DFT results

SevenNet-0 (machine-learned potential) predicts that Ce4Te3SeF4 in I4mm, No. 107 has a volume per atom of 22.6 Å^3/atom.

DFT-PBEsol gives Sc3Ir2Co in Cmmm, No. 65 a volume per atom of 15.7 Å^3/atom.

Stillinger-Weber (force field) gives Cd2HgS3 in Imm2, No. 44 a volume per atom of 24.9 Å^3/atom.

PET-OMat-S (machine-learned potential) predicts that Sc2Hf5ZrN8 in I4/mmm, No. 139 has a volume per atom of 11.7 Å^3/atom.

MS1 gives zinc-blende MgSe in F-43m, No. 216 a volume per atom of 26.6 Å^3/atom.

DFT-PBEsol gives CaMgAgGa in F-43m a volume per atom of 20.6 Å^3/atom.

DFT-PBEsol gives NbCu2 in P6/mmm, No. 191 a volume per atom of 13.3 Å^3/atom.

MACE-MPA-0 (machine-learned potential) predicts that Sr3PdAl3Ge2 in P-62m, No. 189 has a volume per atom of 23.6 Å^3/atom.

DFT-PBEsol gives TlAlPo2 in I4/mcm a volume per atom of 31.6 Å^3/atom.

DFT-PBEsol gives Ca2Sb2O2Se3 in C2/m, No. 12 a volume per atom of 21.3 Å^3/atom.

MACE-MPA-0 (machine-learned potential) predicts that NbCuTe2 in P21/m has a volume per atom of 22.7 Å^3/atom.

AM05 gives V3Se in Pm-3n a volume per atom of 12.6 Å^3/atom.

DFT (r2SCAN) predicts that K2FeRuO6 in R-3m, No. 166 has a volume per atom of 11.6 Å^3/atom.

AM05 predicts that ordered Sn0.5Si0.5O2 in C222_1, No. 20 has a volume per atom of 15.4 Å^3/atom.

DFT (r2SCAN) predicts that ordered MoSi0.5Ge1.5 in Cm, No. 8 has a volume per atom of 14.6 Å^3/atom.

r2SCAN+D3(BJ)-ATM predicts that SrRuSb2 in P4/nmm, No. 129 has a volume per atom of 26.2 Å^3/atom.

DFT (r2SCAN) gives Mg2Cd3S3Se2 in Imm2 a volume per atom of 25.6 Å^3/atom.

DFT (r2SCAN) predicts that Zn3Cd3SeSTe4 in Cm, No. 8 has a volume per atom of 29.0 Å^3/atom.

DFT (LDA) predicts that MgAl2SnO6 in R3, No. 146 has a volume per atom of 9.6 Å^3/atom.

MEAM (force field) gives Pt2Al3 in P-3m1, No. 164 a volume per atom of 16.2 Å^3/atom.

MACE-MPA-0 (machine-learned potential) gives ordered ScP0.5Sb0.5 in C2/m, No. 12 a volume per atom of 21.8 Å^3/atom.

DFT (r2SCAN) predicts that Fe6In2SnPb3 in Imm2, No. 44 (remark: not the ground state) has a volume per atom of 19.5 Å^3/atom.

DFT-PBEsol predicts that TaB in P2_1/m, No. 11 has a volume per atom of 11.1 Å^3/atom. Experiment gives TaB (Cmcm) a volume of 11.21 Å³/atom (diffraction).

DFT-PBEsol predicts that Zr2FeRuCo8 in P-4m2 has a volume per atom of 12.3 Å^3/atom.